Calculated properties

GGA-PBE run on gallium(III) antimonide finished: shear modulus (Hill average) = 28.93 GPa, Young's modulus (Hill average) = 71.41 GPa, energy relative to the wurtzite structure = -12.59 meV/atom; vs experiment: shear modulus 34.2 GPa (isotropic average of measured elastic constants), Young's modulus 76 GPa (sphalerite)
PET-OMat-S (machine-learned potential) run on NiCoGeSi in No. 11 finished: shear modulus (Hill average) = 64.07 GPa, Young's modulus (Hill average) = 169.0 GPa
PET-OMat-S (machine-learned potential) run on molybdenum diboride in No. 194 finished: shear modulus (Hill average) = 216.3 GPa, Young's modulus (Hill average) = 525.8 GPa, elastic constant C11 = 583.1 GPa, elastic constant C12 = 139.9 GPa, elastic constant C13 = 176.6 GPa, elastic constant C33 = 627.9 GPa; vs experiment: MoB2 (phase not stated): Young's modulus 569 GPa
MACE-MPA-0 (machine-learned potential) run on MgSnN2 in R3m finished: shear modulus (Hill average) = 56.62 GPa, Young's modulus (Hill average) = 148.2 GPa, elastic constant C11 = 219.8 GPa, elastic constant C12 = 91.63 GPa, elastic constant C13 = 70.16 GPa, elastic constant C33 = 258.3 GPa
MACE-MPA-0 (machine-learned potential) run on SnAu₂Ag in No. 25 finished: shear modulus (Hill average) = 11.03 GPa, Young's modulus (Hill average) = 31.66 GPa
PET-OMat-S+D3(BJ) (machine-learned potential) run on Sn₃ZrS₈ in No. 166 finished: shear modulus (Hill average) = 24.21 GPa, Young's modulus (Hill average) = 60.87 GPa, elastic constant C11 = 82.60 GPa, elastic constant C12 = 25.97 GPa, elastic constant C13 = 19.58 GPa, elastic constant C33 = 80.74 GPa
GGA-PBE run on Be₂Cd₂S₃Te in No. 156 (remark: doubtful) finished: shear modulus (Hill average) = 5.85 GPa, Young's modulus (Hill average) = 16.94 GPa, elastic constant C11 = 59.38 GPa, elastic constant C12 = 52.15 GPa, elastic constant C13 = 38.73 GPa, elastic constant C33 = 138.1 GPa
SevenNet-0 (machine-learned potential) run on Cd₂SSe in No. 115 finished: shear modulus (Hill average) = 13.99 GPa, Young's modulus (Hill average) = 38.22 GPa, elastic constant C11 = 69.63 GPa, elastic constant C12 = 30.33 GPa, elastic constant C13 = 42.12 GPa, elastic constant C33 = 58.08 GPa